spinel trisilicon tetranitride | PBEsol | cell volume per atom: 8.4 Å^3/atom; vs lab value: Si3N4 (P63/m): volume 10.40 Å³/atom (295 K, diffraction)
monoclinic Mn₂CuAuSb₂ (No. 8), uniaxially strained by +1% along [001] | PBE | cell volume per atom: 20.6 Å^3/atom